Simulation summary

formula	symmetry	system	lab value	functional	average volume per atom [A^3/atom]
ordered Mg₀.₇₅Cd₀.₂₅Se	P4̄3m, No. 215	-	-	DFT (r2SCAN)	27
BeMgTe₂	I4̄2d, No. 122	-	-	r²SCAN+rVV10	27
As₄BeCdSn₂	I4̄, No. 82	-	-	DFT (r2SCAN)	25
Al6MoO12	R-3	-	-	DFT (r2SCAN)	9
melilite-type Ca₂Ge₂O₇Zn	-	-	volume = 13.66 Å³/atom (diffraction)	DFT (r2SCAN)	14
Ag₂CaSe₂	P3̄m1, No. 164	-	-	rev-vdW-DF2	23
CoGa2S4	I-4	-	-	DFT (r2SCAN)	21
MgO₄V₂	I4₁/a, No. 88	-	MgO4V2 (Fd-3m): volume = 10.66 Å³/atom (diffraction)	r²SCAN+U	11
GeSeS	P21/c	-	-	r²SCAN+D4	26
FeGaLa₂O₆	P2₁/c, No. 14	-	-	r²SCAN+U	12
FeTa₆W₅	Immm, No. 71	-	-	DFT (r2SCAN)	16
AuMg₂Sr	Cmcm, No. 63	-	-	DFT (r2SCAN)	26
double perovskite F₆InK₂Li	-	-	-	DFT (r2SCAN)	14
La₄N₂O	R3̄m, No. 166	-	-	rev-vdW-DF2	21
ordered Mg₀.₅Zn₀.₅SnSb₂	I4̄, No. 82	-	-	r²SCAN+rVV10	33
ordered Mg₀.₇₅Zn₀.₂₅Se	Pmn2₁, No. 31	-	-	DFT (r2SCAN)	25
Ir2InB2	I4/mmm	-	-	DFT (r2SCAN)	13
AgCd₃	P6̄m2, No. 187	-	-	DFT (r2SCAN)	20
BaLaMgO₆Ru	I4̄, No. 82	-	-	DFT (r2SCAN)	13
B₂MnO₄	P2₁/c, No. 14	-	-	r²SCAN+U	8
BeCu₄Y	P6̄m2, No. 187	-	-	DFT (r2SCAN)	14
N₂TlZr₃	P6₃/mmc, No. 194	-	-	DFT (r2SCAN)	16
chalcopyrite GaSb₀.₅As₀.₅	-	-	-	HSE06+D3	25
BaW2O6	C2/m	-	-	r²SCANh	15
O₃RaSn	R3̄m, No. 166	-	-	DFT (r2SCAN)	16
FeGeNb	Ima2, No. 46	without spin polarization	-	DFT (r2SCAN)	14
AlCHf₂ MAX phase	-	-	-	DFT (r2SCAN)	17
Hf₂OZr	P6₃/mmc, No. 194	-	-	DFT (r2SCAN)	18
CaAsP2	P-1	-	-	hybrid DFT (HSE06)	21
RuScSi	Pnma, No. 62	-	-	DFT (PBEsol)	16
BiCSc₃	Pm3̄m, No. 221	-	-	DFT (r2SCAN)	19
Cr₂CuSe₄	Fd3̄m, No. 227	-	volume = 19.72 Å³/atom (293 K, diffraction)	DFT (r2SCAN)	20